According to r2SCAN+U, Ca16LaMo15O48 [P1, No. 1] has a G of 78 GPa and a Young's modulus E of 202 GPa.
According to r2SCAN+U, Nd8Cr7RuO24 [P-1, No. 2] has a bulk modulus B of 194 GPa.
According to a hybrid's calculation of manganese's light (HSE06 ΔSCF on r2SCAN+U's structure, scaled to measurement), MgMoTeO6 [P2_12_12, No. 18] has a Mn²⁺ photoluminescence (PL) energy of 1.887 eV.
According to r²SCAN, Sr4Bi3 [I-43d, No. 220] has a G of 16 GPa and a Young's modulus E of 40 GPa.
According to r²SCAN, the (1 1 2) facet of Nb2Si [I4/mcm, No. 140] has a surface formation energy of 2.4 J/m2.
According to r²SCAN, ZrGaAl2 [I4/mmm] has a G of 87 GPa and a Young's modulus E of 206 GPa.
According to r²SCAN, Fe3Co4Ge2 [P-3m1, No. 164] has an elongation of the crystal's equilibrium form of 1.001, an equilibrium crystal shape (ECS) flatness of 1, a ⟨γ⟩_Wulff of 2.02 J/m2, a nanoparticle formation energy (size 5 nm) of 0.029 eV atom⁻¹ and a particle sphericity from the Wulff construction of 0.93.
At the the study of a defect in HSE06 (with r2SCAN's lattice and size correction) level, iodine replacing antimony in Al2BiSb [I-42d, No. 122] shows a depth of the defect donor level from the conduction band edge (HSE06 hybrid functional) of 0.18 eV and a HSE06 energy separation between the deepest defect level and the nearest band edge of 0.18 eV.
According to r²SCAN, ordered Mo3Ge0.25Si0.75 [Pmmm, No. 47] has a magnetic moment per atom of 0.0 Bohr magnetons per atom.
At the RPBE level, the (1 1 1) facet of NpGe3 [Pm-3m, No. 221] shows an E_ads(H) from RPBE of 0.25 eV, an energy of adsorption of OH (GGA-RPBE) of -0.84 eV and a difference in adsorption energy (H minus OH) calculated with the RPBE functional of 1.10 eV.
At the r²SCAN level, ordered Cd0.5Zn0.5O [I-42d, No. 122] shows a magnetic moment per atom of 0.0 Bohr magnetons per atom.
According to r²SCAN, Hf3Zn3N [Fd-3m, No. 227] (face: (1 1 1)) has a γ_(111) for the most stable termination of 1.74 J/m2.